DFT results

At the MACE-MPA-0 (machine-learned potential) level, CuAl2B6 (R-3m) shows a Hill shear modulus of 50.62 GPa, an E$_{VRH}$ of 139.4 GPa, an elastic constant C$_{11}$ of 341.3 GPa, an elastic constant C$_{12}$ of 163.0 GPa, an elastic constant C$_{13}$ of 91.49 GPa and an elastic constant C$_{33}$ of 336.4 GPa. According to LDA, zinc-blende ZnS (F-43m) has a Hill shear modulus of 37.33 GPa, an E$_{VRH}$ of 97.98 GPa, an elastic constant C$_{11}$ of 117.6 GPa, an elastic constant C$_{12}$ of 71.74 GPa and an elastic constant C$_{44}$ of 51.73 GPa. When it is measured, the shear modulus is 31.5 GPa (sphalerite, 298 K, isotropic average), the Young's modulus is 74.5 GPa (Cleartran), the C11 is 103.2 GPa (zincblende, 293 K, resonance method), the C12 is 65 GPa (sphalerite, single crystal, 298 K) and the C44 is 45.1 GPa (cubic, single crystal, 302 K). At the EAM (force field) level, hexagonal PtAg (P6$_3$/mmc) shows a Hill shear modulus of 52.84 GPa, an E$_{VRH}$ of 144.6 GPa, an elastic constant C$_{11}$ of 324.1 GPa, an elastic constant C$_{12}$ of 188.9 GPa, an elastic constant C$_{13}$ of 131.6 GPa and an elastic constant C$_{33}$ of 190.2 GPa. According to MACE-MPA-0+D3(BJ) (machine-learned potential), hexagonal HgZnSe$_2$ (P6$_3$mc) has a Hill shear modulus of 15.00 GPa, an E$_{VRH}$ of 41.14 GPa, an elastic constant C$_{11}$ of 71.72 GPa, an elastic constant C$_{12}$ of 44.60 GPa, an elastic constant C$_{13}$ of 38.14 GPa and an elastic constant C$_{33}$ of 95.69 GPa. According to SevenNet-l3i5 (machine-learned potential), trigonal ScCu$_2$GaO$_4$ (P-3m1) has a Hill shear modulus of 47.21 GPa, an E$_{VRH}$ of 127.8 GPa, an elastic constant C$_{11}$ of 191.4 GPa, an elastic constant C$_{12}$ of 82.43 GPa, an elastic constant C$_{13}$ of 106.7 GPa and an elastic constant C$_{33}$ of 432.1 GPa. According to PET-OMat-S (machine-learned potential), trigonal Pb$_3$Ge$_{13}$ (P3m1) has a Hill shear modulus of 25.06 GPa, an E$_{VRH}$ of 63.62 GPa, an elastic constant C$_{11}$ of 79.07 GPa, an elastic constant C$_{12}$ of 29.64 GPa, an elastic constant C$_{13}$ of 25.98 GPa and an elastic constant C$_{33}$ of 92.99 GPa. At the r2SCAN level, orthorhombic Hg$_4$Se$_3$Te (Pmm2) shows a Hill shear modulus of 13.33 GPa, an E$_{VRH}$ of 36.54 GPa, a Hill-averaged Poisson ratio of 0.370, a longitudinal acoustic velocity (polycrystalline average) of 2.883 km/s, a v$_t$ (polycrystal) of 1.308 km/s and a Debye temperature derived from elastic moduli of 139.6 K. At the WC level, copper (remark: doubtful) shows a Hill shear modulus of 60.06 GPa, an E$_{VRH}$ of 161.8 GPa, an elastic constant C$_{11}$ of 217.7 GPa, an elastic constant C$_{12}$ of 155.7 GPa, an elastic constant C$_{44}$ of 93.39 GPa and a Hill-averaged Poisson ratio of 0.347. Experimentally, Cu (Fm-3m) has a shear modulus of 48.3 GPa (293 K, 99.9% purity), a Young's modulus of 117 GPa (hard temper), a C11 of 168 GPa (single crystal, 300 K), a C12 of 124.9 GPa (fcc), a C44 of 75 GPa (single crystal, 300 K) and a Poisson's ratio of 0.35 (annealed). At the PBEsol level, C (R-3) shows a Hill shear modulus of 499.0 GPa, an E$_{VRH}$ of 1047 GPa, an elastic constant C$_{11}$ of 1122 GPa, an elastic constant C$_{12}$ of 34.07 GPa and an elastic constant C$_{13}$ of 62.90 GPa. As measured, C (Fd-3m) has a shear modulus of 535.7 GPa (295 K, Voigt-Reuss-Hill average of measured elastic constants). As measured, C (diamond, Fd-3m) has a Young's modulus of 1200 GPa (approximate value). According to PET-OMat-S (machine-learned potential), monoclinic HfZr$_2$CN$_2$ (C2/m) has a Hill shear modulus of 148.5 GPa, an E$_{VRH}$ of 367.3 GPa, a Hill-averaged Poisson ratio of 0.237, a longitudinal acoustic velocity (polycrystalline average) of 6.909 km/s, a v$_t$ (polycrystal) of 4.057 km/s and a Debye temperature derived from elastic moduli of 580.0 K. At the PBE+D3 level, trigonal Cd$_2$Hg$_2$S$_3$Te (P3m1) (remark: doubtful) shows a Hill shear modulus of 10.28 GPa, an E$_{VRH}$ of 28.84 GPa, an elastic constant C$_{11}$ of 63.71 GPa, an elastic constant C$_{12}$ of 49.65 GPa, an elastic constant C$_{13}$ of 35.32 GPa and an elastic constant C$_{33}$ of 80.04 GPa. At the MACE-MPA-0 (machine-learned potential) level, cubic cesium tin(IV) bromide shows a Hill shear modulus of 5.96 GPa, an E$_{VRH}$ of 14.74 GPa, an elastic constant C$_{11}$ of 17.66 GPa, an elastic constant C$_{12}$ of 5.13 GPa, an elastic constant C$_{44}$ of 5.77 GPa and a Hill-averaged Poisson ratio of 0.236.